formula & space group & system & experiment & method & remark & result \\
\hline
Si2Sn & No. 8 & - & - & PET-MAD-S 1.6 (machine-learned potential) & - & incompressibility 66 GPa \\
S4SnV & No. 164 & - & - & PBE+D3(BJ) & - & atomic volume 19.6 Å^3/atom \\
ordered HgSe0.25Te0.75 & No. 160 & - & - & MACE-MPA-0+D3(BJ) (machine-learned potential) & - & incompressibility 39 GPa \\
CO5Sc2 & No. 44 & - & - & PBE+D3(BJ) & - & computed lowest direct band-gap energy E_dir 2.172 eV \\
Fe4N & No. 221 & - & ordered moment 2.98 μB (for Fe, at the cube corner, the larger of two, by neutron diffraction) & DFT (PBE) & - & DOS near E_F (about ±0.2 eV) 1.055 states/eV per atom; spin polarisation in the vicinity of the Fermi level -42.94 %; max. atomic spin moment m_s 2.918 Bohr magnetons \\
Br4PbSn & No. 129 & - & - & r²SCAN+rVV10 & - & electron effective mass m* 0.33 m₀ \\
ordered W0.875Mo0.125 & No. 12 & +2.4% biaxial strain in (001), no Poisson relaxation & - & SCAN & - & DOS near E_F (about ±0.2 eV) 0.457 states/eV per atom \\
CNdRh3 & No. 221 & (001) biaxial strain, ε = +0.75% & - & DFT (r2SCAN) & - & strain energy 1.319 meV/atom; half-trace of the in-plane stress tensor (compression negative) 2.042 GPa \\
GeSb2Te4 & - & sheet & - & DFT (LDA) & doubtful & ionization potential (IP) 4.69 eV \\
HgSr3 & No. 225 & - & - & DFT (PBE) & - & computed VBM–CBM gap 0.00 eV \\
HfSb2SrTe2 & No. 99 & (100) biaxial strain, ε = -2.25% & - & DFT (PBEsol) & - & atomic volume 27.0 Å^3/atom \\
AlAsGaP & No. 25 & (001) biaxial strain, ε = +1% & - & DFT (PBEsol) & - & computed VBM–CBM gap 1.25 eV \\
CdO6Zn5 & No. 156 & - & - & DFT (PBEsol) & - & VRH shear modulus G 33.75 GPa; Hill-averaged Young's modulus 93.45 GPa; elastic stiffness c11 180.2 GPa; elastic stiffness c12 110.5 GPa; elastic stiffness c13 104.6 GPa \\
CdSnO3 & R32 & - & - & DFT (PBEsol) & - & electron effective mass m* 0.15 m₀ \\
AsBrW & - & two-dimensional crystal & - & HSE06@PBE & doubtful & ionization potential (IP) 6.09 eV \\
ordered Cd0.5Zn0.5S & No. 160 & - & - & Stillinger-Weber (force field) & - & min. optical phonon freq. at Γ (imag. as negative) 98.43 cm-1 \\
BiC2Ta & No. 186 & - & - & r²SCAN+D3(BJ) & - & formation energy 0.61 eV/atom \\
NbW3 & No. 166 & - & - & MS2 & doubtful: it includes the strain energy of another functional's geometry & formation energy 0.52 eV/atom \\
Bi3SbTe6 & - & two-dimensional crystal & - & DFT (LDA) & - & ionization potential (IP) 5.50 eV \\
GaIn3NSb3 & No. 38 & - & - & DFT (PBEsol) & - & atomic volume 27.5 Å^3/atom \\
GeS2 & No. 137 & (001) biaxial strain, ε = -1.5% & - & PBE+D3(BJ) & - & out-of-plane strain ε_⊥ for the (001) orientation 1.415 % \\
LiNaNb2O6 & No. 146 & under +1.5% shear between [0001] and [1-100] & - & DFT (PBE) & - & average nearest-neighbor distance ⟨d_NN⟩ 1.954 angstrom; shortest O nearest-neighbour distance 1.871 angstrom; longest center-to-vertex distance in the O coordination polyhedron 1.893 angstrom \\
S2W & - & two-dimensional crystal, ε_biax = -2% in plane & - & DFT (PBE) & - & strain energy 13.82 meV/atom; mean in-plane stress (σ_xx + σ_yy)/2 (negative in compression) -3.836 N/m \\
O2Sb & No. 141 & - & Sb2O4 (cervantite, Pna21): formation enthalpy -907.5 kJ/mol (298.15 K) & PBE+D3 & doubtful: it includes the strain energy of another functional's geometry & formation energy -1.14 eV/atom \\
Ge2O6SnZr & No. 160 & (10-10) biaxial strain, ε = +1% & - & DFT (PBEsol) & - & electron effective mass m* 0.76 m₀ \\
BrINa6O2 & No. 123 & (100) biaxial strain, ε = +1% & - & PBE+D4 & - & m_h* (harmonic average over directions) 1.383 m₀ \\
AlGa2P3 & No. 119 & - & - & DFT (PBEsol) & - & atomic volume 20.2 Å^3/atom \\
Ba2O6TiZr & No. 225 & at 10 GPa & - & DFT (LDA) & - & electron effective mass m* 0.56 m₀ \\
CsMnCrF6 & Imma & - & - & PBE+U & - & atomic volume 17.2 Å^3/atom \\
HfPtS2Te2 & - & two-dimensional crystal, uniaxial strain of -0.75% parallel to the shortest primitive vector & - & DFT (PBE) & doubtful & DOS near E_F (about ±0.2 eV) 0.262 states/eV per atom \\
wurtzite BeO & P63mc & +2.4% biaxial strain in the (10-10) plane & unstrained BeO (bromellite, P63mc): highest zone-centre phonon 1097 cm⁻¹ (Raman) & MACE-MPA-0 (machine-learned potential) & without LO-TO splitting & maximum zone-center phonon frequency (no LO-TO splitting) 841 cm-1 \\
HfSSe & No. 12 & - & - & PBE0@PBE & - & computed lowest direct band-gap energy E_dir 2.073 eV \\